compound & space group & theory & enthalpy of formation [eV/atom] & expt. \\
\hline
CsNaSi6As6 & P21/m & r2SCAN & -0.32 & - \\
K$_{4}$Li$_{8}$Bi$_{3}$Sb & Pm-3m & HSE06 & -0.53 & - \\
Lu5Sc2NbSn16 & P-1 & r2SCAN & -0.42 & - \\
Be$_{2}$GeSiAs$_{4}$ & Cc & r2SCAN+rVV10 & -0.26 & - \\
CsUO3 & Pm-3m & r2SCAN & -3.11 & - \\
TaSiP & P4/nmm & r2SCAN & -0.66 & - \\
Li$_{7}$AgCo$_{8}$C$_{32}$O$_{32}$ & R3m & r2SCAN & -0.81 & - \\
Yb3Ni7B2 & P63/mmc & r2SCAN & -0.44 & - \\
CrV$_{3}$O$_{9}$ & C2/c & r2SCAN & -2.49 & - \\
TiB & Cmcm & r2SCAN & -0.89 & TiB (Pnma): formation enthalpy -160.25 kJ/mol (single crystal, 298.15 K, reduced from 2340 K using estimated entropy and heat capacity; uncertainty 38 kJ/mol, Knudsen effusion mass spectrometry) \\
KHf$_{20}$Ta$_{6}$C$_{24}$Se$_{4}$ & P2/m & r2SCAN & -1.04 & - \\
lithium nickel vanadate & P4$_{1}$22 & r2SCAN & -2.20 & - \\
B2 YRh & - & r2SCAN & -0.87 & formation enthalpy -152 kJ/mol \\
CsNb$_{3}$O$_{8}$ & Cmcm & r2SCAN & -2.85 & - \\
Zr15O29(TeO3) & P1 & r2SCAN & -3.56 & - \\
V$_{3}$WRe$_{3}$Os$_{2}$Al & I4/mmm & r2SCAN & -0.36 & - \\